| Compound | Symmetry | System | Functional | Remark | Result | experimental value |
|---|---|---|---|---|---|---|
| L12 Fe₃Al | - | antiferromagnetic order between adjacent (111) planes | AM05 | - | N(E) within ~0.4 eV of EF 1.251 states/eV per atom; largest on-site spin moment 1.617 μB | Fe3Al (Fm-3m): ordered moment 2.18 μB (for Fe) |
| Al1 As2 Ga1 | P3m1, no. 156 | at p = 2 GPa | PBE+D3(BJ) | - | calculated E_gap 1.14 eV | - |
| Mo3 S6 Se2 W1 | Cm, no. 8 | under biaxial strain of +4.5% in the (100) plane, other dimensions fixed | r2SCAN+D3(BJ) | doubtful: the gap is so narrow that the bands may be inverted | directionally averaged hole effective mass (harmonic mean) 0.665 m₀ | - |
| Mg3 P2 | P-3m1, no. 164 | - | PBEsol+D3(BJ) | - | formation energy per atom -0.66 eV per atom | Mg3 P2 (Ia-3): formation enthalpy -464.6 kJ/mol (298 K, relative to white phosphorus) |